Calculated properties

* Ge4Te3S, sheet, +1.6% biaxial strain in its plane: MS2 electron affinity χ 3.56 eV
* ordered MnTe0.75Se0.25 in Pm-3m: SevenNet-l3i5 (machine-learned potential) (remark: not the ground state) bulk modulus 36 GPa
* RhCuAl4 in P4/mmm: r²SCAN atomic volume 16.4 Å^3/atom
* ScP2S4I in P4/mmm: GGA-PBEsol average DOS within approximately ±0.2 eV of the Fermi level 0.271 states/eV per atom
* Na3CaYSe4 in P-43m: SevenNet-l3i5 (machine-learned potential) longitudinal wave speed cL in a polycrystal 3.940 km s⁻¹, polycrystalline shear wave velocity 1.940 km s⁻¹, Debye temperature ΘD from the average sound velocity 205.4 K
* NbMoAs4 in Cm, +1.2% uniaxial strain along [010]: r²SCAN longest Nb–neighbour distance in the first coordination sphere 3.417 Å, average Poisson strain -0.316 %
* SnHfSiO6 in P2, +1% uniaxial strain along [010]: PET-OMAD-S (machine-learned potential) atomic volume 19.9 Å^3/atom
* KCuO in C2/c, at 2.5 GPa: r²SCAN+D3(BJ) theoretical direct band gap 1.874 eV
* NbCr2Ru3B3 in Pmma: GGA-PBE total magnetic moment per atom 0.05 Bohr magnetons per atom
* ordered Sc0.5In0.5N in C2: WC (remark: doubtful: it includes the strain energy of another functional's geometry) configurational energy (C2/m ordering taken as zero) 1.396 meV/atom
* BaSr2P2O8 in R-3m, +1.5% biaxial strain in the (0001) plane: HSE06@PBE theoretical Eg 6.91 eV
* trigonal Te, -0.75% biaxial strain in the (10-10) plane: GGA-PBE atomic volume 34.8 Å^3/atom; vs lab value: unstrained Te (P3221): volume 33.77 Å³/atom (diffraction)
* ordered CdS0.5Te0.5 in C2/m: GGA-PBEsol atomic volume 23.5 Å^3/atom
* Ba2PCl in R-3m: HSE06@PBE theoretical direct band gap 1.823 eV
* 4H-SiC in P63mc: PET-MAD-S 1.6 (machine-learned potential) atomic volume 10.4 Å^3/atom; vs lab value: SiC (R3m): volume 10.36 Å³/atom (diffraction)
* BaBPF10 in P-62m, +1.5% biaxial strain in the (0001) plane, other dimensions held: GGA-PBE electron effective mass m* 0.70 m₀
* ordered VSe1.5S0.5, atomically thin sheet: GGA-PBE theoretical Eg 0.00 eV
* Sr2CeWS6 in P4/mmm, at 4 GPa: GGA-PBEsol theoretical Eg 0.00 eV
* β-SrSi2 in I41/amd, +1.5% biaxial strain in the (110) plane: GGA-PBE unit-cell edge length a 4.483 Å, unit-cell edge length c 14.04 Å, density ρ 3.386 g/cm^3, average nearest-neighbor distance 2.649 Å, minimum first-shell distance around Si 2.356 Å, longest Si–neighbour distance in the first coordination sphere 2.521 Å; vs lab value: SrSi2 (α-ThSi2 type, I41/amd): density 3.51 g/cm³ (high-pressure high-temperature synthesised form, X-ray diffraction); unstrained SrSi2 (α-ThSi2 type, I41/amd): a = 4.438, c = 13.83 Å
* Mn4HgPb in P-6m2, -1.2% biaxial strain in the (10-10) plane: WC average DOS within approximately ±0.2 eV of the Fermi level 0.921 states/eV per atom, spin polarisation in the vicinity of the Fermi level 16.01 %, largest single-site spin moment (m_max) 3.337 μ_B
* Tl in P63/mmc: GGA-PBE atomic volume 31.1 Å^3/atom; vs lab value: volume 28.57 Å³/atom (297 K, diffraction)
* rhombohedral BiFeO3 in R3c, +1% uniaxial strain along [0001]: r²SCAN (remark: not the ground state) unit-cell edge length a 5.590 Å, unit-cell edge length c 14.12 Å, density ρ 8.157 g/cm^3, average nearest-neighbor distance 2.009 Å, minimum first-shell distance around Fe 1.941 Å, longest Fe–neighbour distance in the first coordination sphere 2.181 Å; vs lab value: unstrained BiFeO3 (R3c): density 8.31 g/cm³ (polycrystal, pycnometer); unstrained BiFeO3 (rhombohedral, R3c): a = 5.578, c = 13.862 Å (powder, XRD Rietveld)
* AuCu3-type YIn3 in Pm-3m: PET-OMAD-S (machine-learned potential) (remark: without LO-TO splitting) ω_max(Γ) 163 cm-1
* CoRh2Ni3Al6 in Pmm2: SevenNet-0 (machine-learned potential) atomic volume 12.6 Å^3/atom
* InGaN2 in Cm, +1% uniaxial strain along [001], other dimensions held: GGA-PBEsol average nearest-neighbor distance 2.016 Å, minimum first-shell distance around Ga 1.920 Å, longest Ga–neighbour distance in the first coordination sphere 2.008 Å
* HfTiGe2 in Cmmm, +0.75% biaxial strain in the (100) plane: PW91 average DOS within approximately ±0.2 eV of the Fermi level 0.451 states/eV per atom
* Ba3ZrTi2O9 in Pmm2, at 3 GPa: r²SCAN+rVV10 (remark: doubtful) hole effective mass (harmonic mean over directions) 1.317 m₀
* theta-TaN in P-6m2, +2.4% biaxial strain in the (0001) plane: WC+SOC DOS at EF 0.023 states/eV per atom
* NbWS4, atomically thin sheet, -1.5% biaxial strain in its plane: r²SCAN work function Φ 6.05 eV
* PbSn in F222, +1% biaxial strain in the (100) plane: LDA average DOS within approximately ±0.2 eV of the Fermi level 0.536 states/eV per atom
* Ti2ZrMoC4 in C2/m, -0.5% biaxial strain in the (001) plane: PET-MAD-S 1.6 (machine-learned potential) strain energy 0.916 meV/atom, mean biaxial stress (tension positive) -2.722 GPa
* MgZrO3 in Cm, -3.6% biaxial strain in the (001) plane: r²SCAN hole effective mass (harmonic mean over directions) 1.588 m₀, mean biaxial stress (tension positive) -11.12 GPa